Calculated properties

[r2SCAN+D3(BJ)] P2S3 (P21/c, #14): calculated band gap Eg = 2.48 eV
[BEEF-vdW] SrCaTi4O8 (Amm2, #38): calculated band gap Eg = 0.00 eV
[vdW-DF3-opt1] TlGaSTe (P3m1, #156): calculated band gap Eg = 0.00 eV
[r²SCAN] Mo5C3 (I4/mcm, #140), 4 GPa: calculated band gap Eg = 0.00 eV
[HSE06+D3(BJ)] 2H-TaSe2 (P63/mmc), -2% uniaxial strain along [11-20]: calculated band gap Eg = 0.00 eV [experimental value: unstrained TaSe2 (P63/mmc): band gap = 0 eV (a metal, no gap)]
[HSE06] Pb2Pd3O5 (Cmmm, #65), 15 GPa: calculated band gap Eg = 0.00 eV
[LDA] C4H8N10O8 (P-1, #2): calculated band gap Eg = 2.61 eV
[PBEsol+DMFT] ScVO3 (Pnma, #62), -0.5% uniaxial deformation along [010]: calculated band gap Eg = 0.70 eV
[sX-LDA] Sr2LaNbO6 (C2/m): calculated band gap Eg = 4.51 eV
[HSE06] In4GeSb2Se (I-42m, #121): calculated band gap Eg = 0.22 eV
[r2SCAN+rVV10] InAl2N2Sb (P3m1, #156): calculated band gap Eg = 0.00 eV
[HSE06] Mn3CuPtNi7 (Pmmm, #47): calculated band gap Eg = 0.00 eV
[HSE06] VMoAlGe3 (Cm, #8), keeping the VMoSiGe3 lattice: calculated band gap Eg = 0.00 eV
[HSE06+D3] C18H10Cl2O2S2 (P-1, #2), -0.75% uniaxial deformation along [100]: calculated band gap Eg = 2.05 eV [experimental value: unstrained C18H10Cl2O2S2 (P-1): optical gap = 2.08 eV (295 K, optical spectroscopy)]
[HSE06] Cd3PCl3 (Pm), on the lattice of Cd3AsCl3: calculated band gap Eg = 2.08 eV [experimental value: unstrained Cd3PCl3 (phase not stated): optical gap = 2.7 eV (UV-visible absorption)]
[evGW0@r2SCAN] Al2S3 (I41md, #109): calculated band gap Eg = 5.20 eV [experimental value: Al2S3 (wurtzite): band gap = 4.1 eV (298 K)]
[HSE06@PBE] antifluorite Li2S (Fm-3m): calculated band gap Eg = 4.31 eV
[DD-RSH-CAM] Kr (Im-3m, #229): calculated band gap Eg = 12.57 eV [experimental value: Kr (solid, Fm-3m): band gap = 11.7 eV (20 K, optical absorption)]
[HSE06+D3(BJ)] Si2C3 (Imma, #74): calculated band gap Eg = 0.00 eV
[HSE06] Ta4RhFe3 (P4/mmm, #123), +0.75% [100]/[001] shear strain: calculated band gap Eg = 0.00 eV
[HSE06] In3AlGaPAs4 (C2, #5), -4.5% (100) biaxial strain, out-of-plane dimension fixed: calculated band gap Eg = 1.65 eV
[r²SCAN] LaYO3 (P3m1, #156): calculated band gap Eg = 4.48 eV
[HSE06] CaTiAs2O8 (C2/m): calculated band gap Eg = 3.86 eV
[HSE06] BaSrIn4O8 (P1): calculated band gap Eg = 2.71 eV
[HSE06] InAl5As3Sb3 (P3m1, #156): calculated band gap Eg = 1.04 eV
[B3LYP] Li2CdSiTe4 (I-42m), -0.75% uniaxial strain along [001]: calculated band gap Eg = 2.43 eV
[HSE06] Au3Ag4Cu2Bi3 (P3m1, #156), keeping the Au3Ag4Cu2Sn3 lattice: calculated band gap Eg = 0.00 eV
[DSH] SrGdF5 (P4/mmm, #123): calculated band gap Eg = 10.99 eV
[MGGAC] Br (Cmce): calculated band gap Eg = 2.20 eV
[HSE06] Pb4Mg2Se5Te (P-3m1, #164): calculated band gap Eg = 0.80 eV
[SCAN0] C6H2B2F2Se4 (P-1): calculated band gap Eg = 4.77 eV
[HSE06] MgCd3Te4 (I-42m): calculated band gap Eg = 1.93 eV